Formula; Space group; experiment; Method; Result
tetragonal NdAlGe; I41md, tetragonal; ordered moment 3.03 μB (tetragonal LaPtSi type, for Nd, 1.5 K, single crystal neutron diffraction); LAK; "density of states within about 0.2 eV of the Fermi level 0.951 states/eV per atom; spin polarisation near the Fermi level 73.08 %; largest spin moment on one atom 2.990 μB"
tetragonal SiIn; I-4m2, tetragonal; -; rSCAN; "density of states within about 0.2 eV of the Fermi level 0.453 states/eV per atom; mean Fermi velocity 10.49 10⁵ m/s"